Q: What does PET-OMat-S (machine-learned potential) give for α′-Ag3In (Pm-3m)?
A: The longitudinal speed of sound in a polycrystal is 3.107 km/s, the transverse speed of sound in a polycrystal is 1.127 km/s and the elastic Debye temperature is 142.8 K.

Task: estimate the rev-vdW-DF2 result for SnCdS2 (P-6m2).
Answer: volume 30.9 Å³ per atom

Task: estimate the DFT (PBEsol) result for MnFePd3Co3 (P2/m).
Answer: volume 12.6 Å³ per atom

Q: What does DFT (PBEsol) give for Ga2Al5As7 (C2) (-1.5% biaxial strain in the (100) plane)?
A: The volume is 22.6 Å³ per atom.

Task: estimate the r2SCAN meta-GGA result for V2MoRu3Si3 (Amm2) (lattice parameters set to Ta2MoRu3Si3 values).
Answer: mean distance to the nearest neighbour 2.477 Å and mean distance from the V site to its 11 nearest neighbours 2.801 Å

Task: estimate the DFT (PBE) result for CdMn5S6 (C2/m) (remark: not the ground state).
Answer: density 4.557 g/cm³, mean distance to the nearest neighbour 2.536 Å, lattice constant a 13.48 Å, lattice constant b 3.663 Å, lattice constant c 8.864 Å and β of the conventional cell 105.3 °

Task: estimate the PET-MAD-S 1.6+D3(BJ) (machine-learned potential) result for SnMoS4 (P-6m2) (biaxially strained by +1.5% in the (0001) plane).
Answer: energy relative to the unstrained cell 6.957 meV/atom and mean in-plane stress, positive in tension 3.618 GPa

Task: estimate the rev-vdW-DF2 result for MoSeTe (P63mc) (at 2 GPa).
Answer: volume 21.8 Å³ per atom

Task: estimate the PBE0@PBE result for trigonal Li2ZrF6 (biaxially strained by +1% in the (0001) plane).
Answer: theoretical smallest direct gap 10.40 eV

Q: What does SCAN give for CsCl-type AuY?
A: The volume is 22.6 Å³ per atom.
In experiments on it, the volume is 22.54 Å³/atom (diffraction).

Task: estimate the SevenNet-l3i5 (machine-learned potential) result for PtNi2 (I4/mmm).
Answer: lowest optical phonon at the zone centre (negative if imaginary) 112.2 cm⁻¹

Task: estimate the DFT (PBE) result for BaSnHf2O6 (Amm2) (+1.5% uniaxial strain along [100]).
Answer: longest distance from Ba to its first shell of neighbours 3.086 Å and mean transverse strain -0.331 %

Task: estimate the DFT (PBEsol) result for CdGeN2 (P3m1) (biaxially strained by +1% in the (10-10) plane).
Answer: volume 13.6 Å³ per atom

Q: What does HSE06@PBE give for CsLaNF (R3m) (-1.5% strain applied along the [11-20] axis)?
A: The theoretical smallest direct gap is 2.473 eV.

Q: What does MACE-MPA-0+D3(BJ) (machine-learned potential) give for BiPTe2 (P3m1)?
A: The formation energy is 0.02 eV per atom.

Task: estimate the DFT (PBE) result for SnGe4STe4 (R3m) (-1.5% biaxial strain in the (11-20) plane) (remark: doubtful).
Answer: hole mass (harmonic mean over directions) 0.086 m_e

Task: estimate the revTPSS result for MnFeSb (P4/nmm).
Answer: magnetic moment 0.00 μB per atom

Q: What does PBE+D3(BJ) give for MoTe4Br (P-1) (at 1 GPa) (remark: doubtful)?
A: The electron effective mass is 0.31 electron masses.

Task: estimate the MACE-MPA-0 (machine-learned potential) result for RbBiO2 (C2/c).
Answer: lowest optical phonon at the zone centre (negative if imaginary) 51.46 cm⁻¹

Task: estimate the PW91 result for Ge (remark: doubtful: it includes the strain energy of another functional's geometry).
Answer: energy relative to the lonsdaleite structure -16.87 meV/atom

Task: estimate the MACE-MPA-0 (machine-learned potential) result for TaSiC2 (Pm) (+2% biaxial strain in the (001) plane).
Answer: energy relative to the unstrained cell 8.511 meV/atom and mean in-plane stress, positive in tension 5.335 GPa

Task: estimate the DFT (PBEsol) result for ordered Sn0.25Si0.75 (P-3m1) (biaxially strained by -1.5% in the (10-10) plane) (remark: without LO-TO splitting).
Answer: highest zone-center phonon 481 cm⁻¹

Task: estimate the DFT (PBEsol) result for YRh3C (Pm-3m) (-1.5% uniaxial strain along [111]).
Answer: lowest optical phonon at the zone centre (negative if imaginary) 91.35 cm⁻¹

Task: estimate the PET-OMAD-S (machine-learned potential) result for CsYCdSe3 (Cmcm) (biaxially strained by -2% in the (010) plane).
Answer: volume 29.7 Å³ per atom
Experiment gives unstrained CsYCdSe3 (Cmcm) a volume of 30.91 Å³/atom (153 K, diffraction).

Q: What does revPBE+D3(BJ) give for Rb2Te (P63/mmc) (at 3 GPa)?
A: The electron effective mass is 0.25 electron masses.

Task: estimate the PET-OMAD-S (machine-learned potential) result for SiGe (P3m1) (-1% uniaxial strain along [1-100]).
Answer: volume 21.1 Å³ per atom

Q: What does DFT (PBEsol) give for ordered In0.5Ga0.5N (P3m1) (biaxially strained by -1% in the (0001) plane)?
A: The strain normal to the (0001) plane is 0.593 %.

Task: estimate the DFT (PBEsol) result for ZnTe (biaxially strained by +0.8% in the (001) plane).
Answer: theoretical smallest direct gap 1.159 eV
Experimentally, unstrained ZnTe (F-43m) has a band gap of 2.26 eV.

Task: estimate the DFT-LDA result for MgCoO2 (P3m1) (remark: not the ground state).
Answer: formation energy -1.84 eV per atom

Q: What does PET-OMat-S+D3(BJ) (machine-learned potential) give for ZrGe5N8 (R-3m)?
A: The formation energy is -0.28 eV per atom.

Q: What does GW (G₀W₀@LDA) give for Ga2AlN3 (P3m1) (biaxially strained by +3% in the (0001) plane)?
A: The theoretical smallest direct gap is 3.174 eV.
As measured, Ga2AlN3 (alloy, P63mc) has a band gap of 4.09 eV (film, photoluminescence peak).

Task: estimate the r2SCAN meta-GGA result for PbSb2O6-type CaSb2O6 (P-31m).
Answer: static dielectric constant 8.9